{"formula": "HfNbTi2C4", "sg": "Cm, #8", "xc": "r2SCAN+D3(BJ)-ATM", "theoretical band gap [eV]": 0.00}
{"formula": "Zr6ZnSb2", "sg": "P-62m, #189", "case": "(10-10)-oriented surface, 6.6 Å thick film", "xc": "DFT-HSE06", "theoretical band gap [eV]": 0.00}
{"formula": "TaCo3", "sg": "I4/mmm, #139", "case": "(1 0 0)-oriented surface, 7.2 Å thick film", "xc": "HISS", "theoretical band gap [eV]": 0.00}
{"formula": "VRhSb", "sg": "F-43m, #216", "xc": "DFT (LDA)", "theoretical band gap [eV]": 0.00}
{"formula": "Y5Bi4S", "sg": "I4/m, #87", "case": "(0 0 1)-oriented surface, 9.2 Å thick film", "xc": "DFT-HSE06", "theoretical band gap [eV]": 0.00}
{"formula": "Cu3Ag3Al2", "sg": "Pmm2, #25", "xc": "DFT-r2SCAN", "theoretical band gap [eV]": 0.00}
{"formula": "Cs2PbCl2I2", "sg": "I4/mmm", "xc": "WC", "theoretical band gap [eV]": 2.38, "measured": "optical gap = 3.04 eV"}
{"formula": "SbVO4", "sg": "P2_1/c, #14", "case": "(0 0 1)-oriented surface, 7.7 Å thick film", "xc": "WC", "remark": "not the ground state", "theoretical band gap [eV]": 0.00}
{"formula": "α-V2O5", "sg": "Pmmn", "case": "(100) surface, 8.8 Å film", "xc": "r2SCAN+D3(BJ)-ATM", "remark": "doubtful: the cell isn't fully relaxed", "theoretical band gap [eV]": 1.76, "measured": "bulk V2O5 (Pmmn): band gap = 2.2 eV (indirect)"}
{"formula": "Nb5Mn", "sg": "P4/mmm", "xc": "DFT-HSE06", "theoretical band gap [eV]": 0.00}
{"formula": "ZrAgAl", "sg": "P-6m2, #187", "case": "(11-20)-oriented surface, 9.0 Å thick film", "xc": "DFT-HSE06", "theoretical band gap [eV]": 0.00}
{"formula": "Sr2Cu", "sg": "I4/mmm, #139", "xc": "DFT-HSE06", "theoretical band gap [eV]": 0.00}
{"formula": "CrNbCN", "sg": "R3m, #160", "case": "(11-20)-oriented surface, 6.1 Å thick film", "xc": "HSE12s", "theoretical band gap [eV]": 0.00}
{"formula": "ZrTiPd", "sg": "P4/nmm, #129", "xc": "BEEF-vdW", "theoretical band gap [eV]": 0.00}
{"formula": "Co8AlB3", "sg": "P422, #89", "xc": "DFT-PBEsol", "theoretical band gap [eV]": 0.00}
{"formula": "FeCo5Al4", "sg": "P4/mmm, #123", "case": "(1 1 0)-oriented surface, 4.0 Å thick film", "xc": "DFT-r2SCAN", "theoretical band gap [eV]": 0.00}
{"formula": "YTe2", "sg": "P4/nmm, #129", "case": "(1 0 0)-oriented surface, 15.3 Å thick film", "xc": "r2SCAN+SOC", "theoretical band gap [eV]": 0.00}
{"formula": "Pt3CuAl6", "sg": "P3m1, #156", "xc": "r2SCAN+SOC", "theoretical band gap [eV]": 0.00}
{"formula": "InAuZrTe3", "case": "film with its surfaces parallel to the (010) planes, roughly 8 angstroms thick, using the ordered phase's crystallographic axes, outermost indium atoms replaced by mercury", "xc": "HSE12s", "theoretical band gap [eV]": 0.00}
{"formula": "NbAu4", "sg": "R-3m, #166", "case": "(10-11)-oriented surface, 10.0 Å thick film", "xc": "DFT-r2SCAN", "theoretical band gap [eV]": 0.00}
{"formula": "CoIr5Cu2Al6", "sg": "Pm, #6", "xc": "DFT-HSE06", "theoretical band gap [eV]": 0.00}
{"formula": "Ru4Au5", "sg": "I4/mmm, #139", "xc": "DFT-HSE06", "theoretical band gap [eV]": 0.00}
{"formula": "CoSeCl", "sg": "C2/m", "xc": "DFT (LDA)", "theoretical band gap [eV]": 0.39}
{"formula": "YCo2Ga2", "sg": "I4/mmm, #139", "case": "(1 0 0)-oriented surface, 6.0 Å thick film", "xc": "DFT-HSE06", "theoretical band gap [eV]": 0.00}